When RbFeZr$_2$O$_6$ [Amm2, no. 38] (cell parameters taken from KFeZr$_2$O$_6$) is calculated with DFT (PBEsol), the maximum local spin moment is 3.506 Bohr magnetons.

When Ga$_4$AlN$_5$ [R3m, no. 160] (+3.38% shear, axes [1$\bar{1}$00] and [0001]) is calculated with DFT (PBEsol), the m$_h$* (harmonic average over directions) is 0.444 m₀, the strain energy is 3.643 meV per atom and the σ$_{shear}$ is 3.071 GPa.

When 4H-SiC (ε$_{biax}$ = +1% in the (10$\bar{1}$0) plane, all other strains zero) is calculated with MACE-MPA-0 (machine-learned potential), the strain energy is 3.620 meV per atom and the average in-plane stress (tensile positive) is 5.371 GPa.

When Fe$_6$CoPt [P4/mmm, no. 123] ((001) biaxial strain, ε = -0.5%) is calculated with DFT (PBEsol), the calculated energy gap is 0.0 eV.

When a sheet of Sn2SSe (+3.2% uniaxial strain in its plane, at right angles to a shortest lattice vector) is calculated with HSE06@PBE, the conduction band minimum below the vacuum level is 3.2 eV.

We ran DFT (PBE) on BaTaO3 [Pm-3m] (+3% biaxial strain in the (111) plane, other dimensions held) and found that its softest optical mode frequency at q = 0 (negative if unstable) is 89.46 cm⁻¹.

When Mg$_3$Cd$_4$HgSe$_8$ [Pm, no. 6] ((010) biaxial strain, ε = +2%) is calculated with SevenNet-0 (machine-learned potential), the mean atomic volume is 30 Å³ per atom.

We ran PBE+D3(BJ) on BiPSTe$_2$ [R3m, no. 160] and found that its mean atomic volume is 26 Å³ per atom.

When ScInN$_2$ [R$\bar{3}$m, no. 166] ([0001] axis strained uniaxially by +1.5%) is calculated with DFT (PBE), the ε$_s$ is 53.

We ran DFT (PBEsol) on La$_2$TiNiO$_6$ [P4/mmm, no. 123] and found that its E$_f$ is -2.9 eV/atom.

We ran DFT (PBE) on Na2CoSnO4 [C2/m] (remark: doubtful) and found that its average electron effective mass is 0.87 m₀.

When InGaSeTe [Cm, no. 8] ((100) biaxial strain, ε = -0.75%) is calculated with PBE+D3(BJ), the strain energy is 0.939 meV per atom and the average in-plane stress (tensile positive) is -0.599 GPa.

We ran r2SCAN meta-GGA on TaNb$_5$C$_6$ [P$\bar{6}$, no. 174] ((0001) biaxial strain, ε = -1%) and found that its density of electronic states g(E) within roughly 0.4 eV on either side of the Fermi level is 0.469 states/eV per atom, its strain energy is 2.626 meV per atom and its average in-plane stress (tensile positive) is -3.669 GPa.

We ran PET-OMAD-S (machine-learned potential) on GaAlAsSb [R3m, no. 160] (ε$_{biax}$ = +2.4% in the (0001) plane, all other strains zero) (remark: without LO-TO splitting) and found that its highest Γ-point phonon frequency is 337 cm⁻¹.

When GeBiSbS$_4$ [Cm, no. 8] is calculated with PET-OMat-S (machine-learned potential) (remark: doubtful: it includes the strain energy of another functional's geometry), the E$_f$ is -0.2 eV/atom.

We ran PW91 on NaScSn$_2$O$_6$ [I$\bar{4}$2m, no. 121] and found that its m$_h$* (harmonic average over directions) is 1.008 m₀.

When BeZnS2 [P3m1] (+1.5% biaxial strain in the (0001) plane) is calculated with DFT (PBE), the cell length a is 3.694 angstrom, the c-axis length is 5.989 angstrom, the volumetric mass density is 3.249 g/cm^3, the average distance from each atom to its closest neighbor is 2.187 angstrom, the minimum first-shell distance around Zn is 2.316 angstrom and the largest Zn–ligand distance in the first coordination shell is 2.343 angstrom.

We ran PET-OMat-S (machine-learned potential) on LaLuAl2O6 [I-42m] (+2.4% biaxial strain in the (100) plane) and found that its strain energy is 14.57 meV per atom and its average in-plane stress (tensile positive) is 8.837 GPa.

When KBiTe$_2$ [R$\bar{3}$m, no. 166] (ε$_{biax}$ = +1.6% in the (0001) plane, all other strains zero) is calculated with r2SCAN meta-GGA, the ε$_s$ is 41.

When Ti$_3$ZrNb$_2$N$_6$ [P3m1, no. 156] is calculated with DFT (PBEsol), the density of electronic states g(E) within roughly 0.4 eV on either side of the Fermi level is 0.421 states/eV per atom.

We ran DFT (PBEsol) on Co3Pd [Imm2] (-3% uniaxial strain along [100], other dimensions held) and found that its calculated energy gap is 0.0 eV.

We ran DFT (PBE) on AlBN$_2$ [Cm, no. 8] ((001) biaxial strain, ε = +1%) (remark: without LO-TO splitting) and found that its highest Γ-point phonon frequency is 1110 cm⁻¹.

We ran DFT (PBE) on MgZnO2 [Cmmm] and found that its softest optical mode frequency at q = 0 (negative if unstable) is 71.78 cm⁻¹.

We ran GFN1-xTB (tight binding) on Ge$_2$SiC [P$\bar{6}$m2, no. 187] (P = 2 GPa) (remark: doubtful: it relaxed to a cell whose proportions differ from the given one's by over 8%) and found that its mean atomic volume is 21 Å³ per atom.

We ran PBE0@PBE on HfZr3Se8 [P-4m2] (at 0.5 GPa) (remark: doubtful: the step to a band edge, which was taken from another method's bands, may not hold here) and found that its calculated E$_g$ (direct) is 1.892 eV.

When BaSrTi$_2$O$_6$ [Pm, no. 6] is calculated with DFT (PBEsol), the cell length a is 3.959 angstrom, the b-axis length is 3.926 angstrom, the c-axis length is 7.899 angstrom, the volumetric mass density is 5.637 g/cm^3, the average distance from each atom to its closest neighbor is 2.061 angstrom and the conventional unit cell angle β is 90.15 deg.

When W$_2$IrAg [Pmm2, no. 25] is calculated with DFT (PBE), the softest optical mode frequency at q = 0 (negative if unstable) is 81.43 cm⁻¹.

When columbite TiO$_2$ is calculated with DFT (PBE) (remark: without LO-TO splitting), the highest Γ-point phonon frequency is 784 cm⁻¹. When TiO2 (rutile, P42/mnm) is measured, the highest zone-centre phonon is 826 cm⁻¹ (Raman).

We ran DFT (PBE) on VNbO$_4$ [P$\bar{4}$m2, no. 115] and found that its total magnetic moment per atom is 0.3 μB per atom.

We ran DFT (PBEsol) on ZrHfFe4 [F-43m] and found that its volumetric mass density is 9.997 g/cm^3, its average distance from each atom to its closest neighbor is 2.575 angstrom, its cell length a is 6.894 angstrom and its mean distance d$_{avg}$ of the 16 nearest atoms from the Zr site is 2.890 angstrom.

When MgBeO2 [P3m1] is calculated with DFT (PBEsol), the mean atomic volume is 9 Å³ per atom.

When CsTlI3 [Pm-3m] is calculated with SevenNet-l3i5 (machine-learned potential), the elastic Debye temperature θ$_D$ is 95.54 K.